Benchmark for CeNi9In2 (P4/mbm)

Band gap. Experiment gives 0 eV (a metal, no gap). Calculations give 0.00 eV with r2SCAN meta-GGA.